Simulation summary

With TASK, we obtain for a Fe dopant on a Ta site (site 2 of 2) in SrTa4O11 in P6322 (on 1 of 8 sublattice sites) (remark: doubtful) a theoretical widest gap near the Fermi level of 0.827 eV.
Calculations on an Ir dopant on a vanadium site in NbVO5 in Pnma (on 1 of 4 sublattice sites) with BEEF-vdW yield a theoretical widest gap near the Fermi level of 0.703 eV and a theoretical gap between filled and empty levels of 0.703 eV.
In the lab, Y3Sc2Al3O12 (Ia-3d) shows a band gap of 6.0 eV (garnet, 298 K). With DD-PBE0, we obtain for Y3Sc2Al3O12 garnet a theoretical widest gap near the Fermi level of 7.109 eV and a theoretical gap between filled and empty levels of 7.109 eV.
With DFT (r2SCAN), we obtain for SnSiGe2 in P-4m2 a theoretical widest gap near the Fermi level of 0.225 eV and a theoretical gap between filled and empty levels of 0.225 eV.
With hybrid DFT (HSE06), we obtain for a neutral Cu interstitial in YScIn2N4 in C2/m (32-atom cell) a theoretical widest gap near the Fermi level of 1.728 eV and a theoretical gap between filled and empty levels of 0.000 eV.
Experimentally, undoped Zn2GeO4 (willemite, R-3) has a band gap of 4.6 eV. Calculations on a Ga dopant on a Ge site in Zn2GeO4 in I41/amd (on 1 of 4 sublattice sites) with hybrid DFT (HSE06) yield a theoretical widest gap near the Fermi level of 2.712 eV, a theoretical gap between filled and empty levels of 0.000 eV, a net spin moment of the cell of 1 μB and a largest spin moment on one atom of 0.131 μB.
As measured, undoped MgTiO3 (R-3) has a band gap of 3.7 eV (298 K). Calculations on Pd substituting for Ti in LiNbO3-type MgTiO3 in R3c (1 in 8) with GLLB-SC yield a theoretical widest gap near the Fermi level of 3.178 eV and a theoretical gap between filled and empty levels of 3.178 eV.
With hybrid DFT (HSE06), we obtain for a P dopant on an O site in RaB2SnO6 in R-3 (on 1 of 18 sublattice sites) a theoretical widest gap near the Fermi level of 2.450 eV, a theoretical gap between filled and empty levels of 2.450 eV, a net spin moment of the cell of 1 μB and a largest spin moment on one atom of 0.314 μB.
With r²SCAN+D3(BJ), we obtain for a neutral Se vacancy in ordered WS1.5Se0.5 in P3m1 (calculated in a cell of 24 atoms) a theoretical widest gap near the Fermi level of 0.577 eV and a theoretical gap between filled and empty levels of 0.577 eV.
Calculations on Pt substituting for Pd in PdGeS3 in C2/m (16.7% Pt) with MVS yield a theoretical widest gap near the Fermi level of 1.306 eV and a theoretical gap between filled and empty levels of 1.306 eV.
Experimentally, undoped LiNbO3 (R3c) has a band gap of 4.19 eV (ultraviolet reflectivity). With B3PW91, we obtain for a Pd dopant on a Nb site in ferroelectric LiNbO3 (on 1 of 8 sublattice sites) a theoretical widest gap near the Fermi level of 1.695 eV, a net spin moment of the cell of 1 μB and a largest spin moment on one atom of 0.245 μB.
Calculations on a neutral In vacancy (site 4 of 4) in ordered In2S1.5Se1.5 in Cm (calculated in a cell of 30 atoms) with hybrid DFT (HSE06) yield a theoretical widest gap near the Fermi level of 1.093 eV, a theoretical gap between filled and empty levels of 1.093 eV, a net spin moment of the cell of 1 μB and a largest spin moment on one atom of 0.436 μB.
As measured, Bi1.5In0.5Se3 (alloy, R-3m) has a band gap of 0.6 eV (film, optical). With optB88-vdW, we obtain for Bi3InSe6 in Cmc21 a theoretical widest gap near the Fermi level of 0.903 eV and a theoretical gap between filled and empty levels of 0.903 eV.
Calculations on Na substituting for Mg in Mg2ZrO4 in I41/amd (1 in 8) with DFT-LDA yield a theoretical widest gap near the Fermi level of 4.249 eV and a theoretical gap between filled and empty levels of 0.000 eV.
Calculations on Hg substituting for Al in In3AlPAs3 in Pmm2 (1 in 4) with hybrid DFT (HSE06) yield a theoretical widest gap near the Fermi level of 0.777 eV and a theoretical gap between filled and empty levels of 0.000 eV.
With DSH, we obtain for a neutral Bi-on-La antisite defect in LaBiO2Te in I4mm (calculated in a cell of 25 atoms) a theoretical widest gap near the Fermi level of 1.517 eV and a theoretical gap between filled and empty levels of 1.517 eV.
Calculations on a neutral Te-on-Se antisite defect (site 1 of 2) in MoSeTe in P-3m1 (calculated in a cell of 36 atoms) with r²SCAN+rVV10 yield a theoretical widest gap near the Fermi level of 0.573 eV and a theoretical gap between filled and empty levels of 0.573 eV.
With DD-r²SCANH, we obtain for a neutral Li vacancy in Li2SrSiO4 in I-42m (calculated in a cell of 32 atoms) a theoretical widest gap near the Fermi level of 7.162 eV, a theoretical gap between filled and empty levels of 1.030 eV, a net spin moment of the cell of 1 μB and a largest spin moment on one atom of 0.174 μB.
In experiments on undoped Cu2ZnGeS4 (orthorhombic, Pmn21), the band gap is 2.0 eV. Calculations on a Se dopant on a S site (site 2 of 3) in wurtzite-stannite Cu2ZnGeS4 (on 1 of 16 sublattice sites) with hybrid DFT (HSE06) yield a theoretical widest gap near the Fermi level of 1.735 eV and a theoretical gap between filled and empty levels of 1.735 eV.
With DD-r²SCANH, we obtain for neutral interstitial Pb in BaPbOsO6 in P312 (calculated in a cell of 27 atoms) (remark: doubtful) a theoretical widest gap near the Fermi level of 0.974 eV and a theoretical gap between filled and empty levels of 0.974 eV.
Calculations on a neutral Se vacancy (site 5 of 6) in Cd5ZnSe6 in P1 (calculated in a cell of 24 atoms) with DD-RSH-CAM yield a theoretical widest gap near the Fermi level of 2.095 eV and a theoretical gap between filled and empty levels of 2.095 eV.
In the lab, BaNb2O6 (C2221) shows a band gap of 3.77 eV (powder, diffuse reflectance). With DD-r²SCANH, we obtain for BaNb2O6 in C2/m a theoretical widest gap near the Fermi level of 6.128 eV and a theoretical gap between filled and empty levels of 6.128 eV.
Calculations on a Sn dopant on a Pb site (site 2 of 2) in Pb4CdTe5 in C2/m (on 1 of 12 sublattice sites) with SCAN+rVV10 yield a theoretical widest gap near the Fermi level of 0.361 eV and a theoretical gap between filled and empty levels of 0.361 eV.
Calculations on As substituting for Se (site 3 of 3) in Li2Ta2Se3S in P3m1 (1 in 12) with hybrid DFT (HSE06) yield a theoretical widest gap near the Fermi level of 0.860 eV and a theoretical gap between filled and empty levels of 0.000 eV.
Measurements on Th3N4 (R-3m) find a band gap of 1.7 eV. Calculations on Th3N4 in R-3m with hybrid DFT (HSE06) yield a theoretical widest gap near the Fermi level of 2.419 eV and a theoretical gap between filled and empty levels of 2.419 eV.
With TASK, we obtain for W substituting for Mo (site 1 of 2) in ZnMo2O7 in P21 (25% W) a theoretical widest gap near the Fermi level of 4.372 eV and a theoretical gap between filled and empty levels of 4.372 eV.
With DFT (PBEsol), we obtain for W substituting for Mg in MgCN2 in R-3m (1 in 13) a theoretical widest gap near the Fermi level of 2.231 eV and a theoretical gap between filled and empty levels of 0.000 eV.
As measured, undoped BaMoO4 (scheelite, I41/a) has an optical gap of 4.5 eV (powder, ball-milled 5 h at 500 rpm, crystallite size 24 nm, UV-Vis absorption). Calculations on an Ag dopant on a Mo site in scheelite-type BaMoO4 (on 1 of 4 sublattice sites) with DFT (r2SCAN) (remark: doubtful) yield a theoretical widest gap near the Fermi level of 1.329 eV.
With hybrid DFT (HSE06), we obtain for Ti2VO5 in C2/c a theoretical widest gap near the Fermi level of 0.376 eV, a theoretical gap between filled and empty levels of 0.376 eV and a largest spin moment on one atom of 2.117 μB.
Calculations on a neutral Al-on-Ga antisite defect (site 1 of 3) in Ga3Al2N4P in Cm (calculated in a cell of 30 atoms) with AM05 yield a theoretical widest gap near the Fermi level of 0.385 eV and a theoretical gap between filled and empty levels of 0.385 eV.
With r²SCANh, we obtain for a neutral B vacancy (site 1 of 2) in ordered In0.5Al1.5BP3 in P3m1 (calculated in a cell of 36 atoms) (remark: doubtful: the moment doesn't fit the electron count, so bands are partly filled on this k-mesh) a theoretical widest gap near the Fermi level of 0.335 eV, a theoretical gap between filled and empty levels of 0.000 eV, a net spin moment of the cell of 2 μB and a largest spin moment on one atom of 0.308 μB.
Calculations on a neutral Sn-on-Si antisite (site 5 of 7) in Si7Ge4Sn3 in Cm (42-atom cell) with PBE0-1/3 yield a theoretical widest gap near the Fermi level of 2.047 eV and a theoretical gap between filled and empty levels of 2.047 eV.